Pb₂SnSe₃ (#47) (4.5 GPa) was studied in PBEsol, where its longest Pb–X distance (X = first-shell neighbor) equals 3.152 Å and its volume change equals -6.475 %. Within r2SCAN, KMn₂F₅ (#74) is found to have a magnetization M of 0.0 μ_B/atom. zinc-blende AlP (F-43m) (on the lattice of GaP) was studied in GW (G0W0 from PBE), where its calculated band-gap energy equals 2.4 eV. Experimentally, unstrained AlP (F-43m) has a band gap of 2.45 eV (300 K, indirect absorption edge). Within PBEsol, MgZr2As3Cl (P4/mmm) is found to have a ρ_calc of 5.140 g/cm3, a mean nearest-neighbor separation of 2.632 Å, a cell parameter a of 3.793 Å, a length of lattice vector c of 10.48 Å and an average distance from the As site to its first coordination shell of 2.703 Å. Within GFN1-xTB (tight binding), SnSi₇ (#146) is found to have a cell volume per atom of 21 Å3/atom. Within PBE, TaPtGe (P4/nmm) (at 6 GPa) is found to have a D(E) averaged from about 0.2 eV below to about 0.2 eV above EF of 0.667 states/eV per atom. Within r2SCAN+rVV10, LiNbO3 (C2/m) (remark: doubtful) is found to have a mh* (harmonic average over directions) of 1.468 m0. Within PBEsol, Lu (P63/mmc) (+1% biaxial strain in the (0001) plane) is found to have a D(E) averaged from about 0.2 eV below to about 0.2 eV above EF of 1.580 states/eV per atom, an average electron speed at the Fermi level of 3.341 10⁵ m/s, an E_strained − E_unstrained of 1.670 meV atom⁻¹ and an avg. in-plane stress (+ = tension) of 1.157 GPa.